FeSn2F6 (space group P1)
functional: r2SCAN+U
remark: the magnetic order is undecided
site magnetic moment (max.): 3.46 μB
net magnetization: 0.00 T
ferromagnetic stabilization energy relative to the lowest competing magnetic order: 0.0 meV per magnetic atom

CoRhP (space group Pnma)
functional: PBE
magnetization M: 0.06 μB/atom

AlSeCl (space group Pnnm)
functional: r2SCAN+rVV10
formation energy per atom: -1.38 eV/atom

Ca3Al2Si2 (space group Immm)
functional: r2SCAN
magnetization M: 0.00 μB/atom

Bi2Ge5Te8 (space group P-3m1)
functional: r2SCAN+rVV10
mass density: 6.86 g/cm^3
decomposition energy (negative if stable): 45 meV atom⁻¹
cohesive energy per atom: 3.13 eV/atom
measured: density 6.936 g/cm³ (trigonal, calculated from X-ray cell)

NaCoIn5 (space group P4/mmm)
functional: r2SCAN
elastic shear modulus: 27.3 GPa
Young's modulus: 69 GPa

Hf2Re3Rh (space group P6_3/mmc)
functional: r2SCAN
magnetization M: 0.00 μB/atom

CaCu5-type EuCu5
functional: r2SCAN
elastic shear modulus: 41 GPa
Young's modulus: 109 GPa

Cs2Au2Sb (space group P-3m1)
functional: r2SCAN
formation energy per atom: -0.51 eV/atom

ZrCl3 (space group P-1)
functional: r2SCAN+rVV10
mean atomic volume: 24.8 Å³ per atom
measured: ZrCl3 (C2/m): volume 40.84 Å³/atom (diffraction)

LiSrNiF6 (space group Pmmm)
functional: r2SCAN+U
mass density: 3.92 g/cm^3
decomposition energy (negative if stable): 65 meV atom⁻¹

SbBO4 (space group I4_1/amd)
functional: r2SCAN
mean atomic volume: 9.0 Å³ per atom

Ti2Ta5B4N5 (space group P-6m2)
functional: r2SCAN
mean atomic volume: 9.8 Å³ per atom

MoBe3 (space group R-3m)
functional: PBE
mass density: 5.28 g/cm^3
decomposition energy (negative if stable): 9 meV atom⁻¹
cohesive energy per atom: 4.62 eV/atom
density of states at the Fermi level: 0.21 per eV per atom

RbLaHf2O6 (space group Amm2), without spin polarization
functional: r2SCAN+rVV10
formation energy per atom: -3.61 eV/atom

γ-magnesium silver antimonide
functional: PBE
magnetization M: 0.00 μB/atom

NpBeB4 (space group Pbam)
functional: r2SCAN
remark: the magnetic order is undecided
site magnetic moment (max.): 2.84 μB
net magnetization: 0.64 T
absolute value of the spin polarization at EF: 42 %

RuRhGaGe2 (space group Pcca)
functional: r2SCAN
calculated Eg: 0.14 eV

sinoite (disilicon dinitride oxide)
functional: r2SCAN+rVV10
formation energy per atom: -1.87 eV/atom
measured: formation enthalpy -887.5 kJ/mol (sinoite, 298.15 K)

LiMnNbTe4 (space group I-4)
functional: r2SCAN
mean atomic volume: 35.0 Å³ per atom

ordered CaGe0.5Si0.5N2 (space group Pc)
functional: G0W0 with the Wannier-Mott model (from r2SCAN)
lowest direct exciton energy (G0W0+BSE): 4.91 eV

Pr2Mn2O3Se2 (space group I4/mmm)
functional: PBEsol+DMFT at 600 K, paramagnetic
remark: 4f moments left out; 4f levels left out
largest equal-time local moment ⟨m_z²⟩^(1/2) from dynamical mean-field theory (DMFT): 4.78 μB
maximum single-axis long-lived local moment of the paramagnetic phase from DMFT: 4.8 μB
DMFT band gap in the paramagnetic phase: 3.1 eV

TlAlTe2 (space group I4/mcm)
functional: PBE
magnetization M: 0.00 μB/atom

Na3Fe2S4 (space group C2/c)
functional: r2SCAN
magnetization M: 0.00 μB/atom